Calculated properties

Crystal, Symmetry, Case, Method, Remark, Result, measured
Mg₃SSeTe, P3m1, -1% uniaxial strain along [11-20], GGA-PBE, -, length of lattice vector a 4.280 Å; cell length c 10.57 Å; D_calc 3.107 g/cm^3; mean nearest-neighbour distance 2.565 Å; smallest first-neighbour distance of tellurium 2.728 Å; d_max from Te to its first coordination shell 2.804 Å, -
magnesium monosulfide, F-43m, -, GGA-PBEsol, -, Voigt-Reuss-Hill Poisson ratio ν_VRH 0.356; aggregate compressional wave velocity V_P 6.257 km s⁻¹; polycrystalline transverse sound velocity 2.961 km s⁻¹; Θ_D (elastic) 351.2 K, -
rock salt lead monoselenide, -, +1% biaxial strain in the (111) plane, GGA-PBE, -, mean atomic volume 30.3 Å3/atom, unstrained PbSe (Fm-3m): volume = 28.71 Å³/atom (diffraction)
LaBC, I4mm, -, LDA, -, mean atomic volume 17.5 Å3/atom, -
Ni5Au8Ag2, Pnnm, -, GGA-PBE, -, maximum atom-resolved spin moment 0.030 μB, -
NaCuBr2, R-3m, -, r2SCAN+rVV10, doubtful, reciprocal of the direction-averaged inverse hole effective mass 1.705 m₀, -
LiCdIn2, F-43m, -, GGA-PBEsol, -, D_calc 6.591 g/cm^3; mean nearest-neighbour distance 3.056 Å; length of lattice vector a 7.059 Å; mean Cd-site bond distance (CN = 8) 3.056 Å, -
Gd2ReC2, Pnma, -, PBE+U, -, net spin moment 2.86 μB/atom, -